Computed values

thortveitite-type In2Ge2O7, +4.5% shear, axes [001] and [010] by r2SCAN+D3(BJ) (remark: doubtful) -> orientationally averaged effective hole mass (harmonic average) 1.361 m_0
tetragonal CdLiAgSiS4 (I-4) by r2SCAN0 -> calculated E_g^dir 4.123 eV
rhombohedral HgK2Rb2P2 (R-3m) by BEEF-vdW (remark: without LO-TO splitting) -> ω_max(Γ) 296 1/cm
tetragonal ZnNa2SiSe4 (I-4), pressurized to 4 GPa by vdW-DF -> orientationally averaged effective hole mass (harmonic average) 0.512 m_0
B2 CaTe by SevenNet-l3i5 (machine-learned potential) -> volume 30.3 A^3/atom [observed: CaTe (Fm-3m): volume 31.93 Å³/atom (diffraction)]
orthorhombic CuPd6Nb (Amm2), +1% isotropic strain within the (010) plane by DFT (PBEsol) -> volume 14.6 A^3/atom
triclinic C36H22Br3N10 (P-1), pressurized to 0.5 GPa by r2SCAN+D3(BJ) (remark: without LO-TO splitting) -> ω_max(Γ) 3217 1/cm
monoclinic TiZrPtSe6 (Cm) by r2SCAN+rVV10 (remark: doubtful) -> electron band mass 0.71 m_0
trigonal NbHfCGe (P-3m1), +1.2% isotropic strain within the (11-20) plane by DFT (PBEsol) -> electronic density of states near the Fermi level (within about 0.2 eV) 0.367 states/eV per atom, ΔE vs. the undeformed cell 3.980 meV per atom, mean in-plane stress σ_∥ (positive = tensile) 3.791 GPa
wurtzite-stannite HgCu2GeS4 by hybrid DFT (HSE06) -> lattice parameter a 7.732 Å, lattice parameter b 6.591 Å, unit cell dimension c 6.337 Å, density 5.435 g/cc, mean nearest-neighbour (NN) spacing 2.293 Å, shortest center-to-vertex distance in the Ge coordination polyhedron 2.232 Å [observed: a = 7.688, b = 6.556, c = 6.314 Å (X-ray powder diffraction, on the paper's own axes), density 5.526 g/cm³ (wurtz-stannite, 300 K, X-ray)]
rhombohedral ordered In0.8Al0.2P0.2Sb0.8 (R3m) by vdW-DF-cx -> volume 32.4 A^3/atom
triclinic C7H16F3NO3S (P-1), pressurized to 1 GPa by r2SCAN+D3(BJ) -> electron band mass 1.09 m_0
WMnFeGa (P-43m) by MACE-MPA-0 (machine-learned potential) -> enthalpy of formation -0.07 eV/atom
tetragonal Mg3AuRh4 (I41/amd), pressurized to 10 GPa by DFT (LDA) -> calculated energy gap 0.00 eV
Ag2ZnSiSe2Te2 (C2), +1% uniaxial strain along [100] by DFT (r2SCAN) -> ΔE vs. the undeformed cell 0.342 meV per atom, longitudinal stress in uniaxial tension (+) or compression (−) 0.425 GPa
monoclinic VZrHfTe6 (Cm), alternating spin-up and spin-down (110) planes by HSEsol -> calculated energy gap 0.00 eV
orthorhombic SiO2 (P212121) by DFT (PBEsol) -> volume 14.9 A^3/atom [observed: volume 15.57 Å³/atom (diffraction)]
tetragonal ZnAg4Sc5 (P4/mmm), [110] axis strained by -4.5%, remaining dimensions unchanged by r2SCAN+SOC -> calculated energy gap 0.00 eV
tetragonal MoTa2Ti (P4/mmm) by LAK -> volume 18.0 A^3/atom
tetragonal Pd2EuSi2 (P4/nmm) by MS-B86bl -> total magnetic moment per atom 1.37 μB/atom
Kr (R-3m) by DD-RSH-CAM -> calculated energy gap 12.58 eV [observed: Kr (solid, Fm-3m): band gap 11.7 eV]
tetragonal MnCs3Cl5 (I4/mcm) by DFT (PBEsol) -> compression modulus 13 GPa
orthorhombic NiPt4RuSi4 (Amm2), [100] axis strained uniaxially by +0.5% by DFT (r2SCAN) -> volume 14.3 A^3/atom
SrPtCuGa2 (P4/nmm) by AM05 -> calculated energy gap 0.00 eV